DFT results

According to GGA-PBEsol, the (11-20) surface of Ag2ClBr (R-3m) (5.9 Å film) has a calculated bandgap energy of 0.60 eV.
At the HSE06@PBE level, a tetragonal CsKF$_2$(110) slab (P4/mmm) (11.4 Å film) shows a calculated bandgap energy of 6.25 eV.
According to GGA-PBEsol, orthorhombic NiAs (nickel monoarsenide) (Cmc2$_1$) has a calculated bandgap energy of 0.00 eV. Experimentally, NiAs (niccolite, P63/mmc) has a band gap of 0 eV (metallic, no gap).
According to GGA-PBEsol, cubic Cs$_4$Br$_3$Cl (Im-3m) has a calculated bandgap energy of 4.57 eV.
At the HSE06@PBE level, HfO2 (P42/nmc) shows a calculated bandgap energy of 6.40 eV. As measured, HfO2 (amorphous) has a band gap of 5.7 eV (electron energy loss spectroscopy).
According to LDA, a trigonal Hg$_2$SSe(11-20) slab (P3m1) (6.4 Å film) has a calculated bandgap energy of 1.17 eV.
According to HSE03, monoclinic CrPS$_4$ (chromium phosphorus tetrasulfide) (C2/m) has a calculated bandgap energy of 1.79 eV. In the lab, CrPS4 (C2/m) shows an optical gap of 1.4 eV (optical absorption edge).
According to HSE06@PBE, orthorhombic InGaAlAs$_3$ (Imm2) has a calculated bandgap energy of 1.25 eV.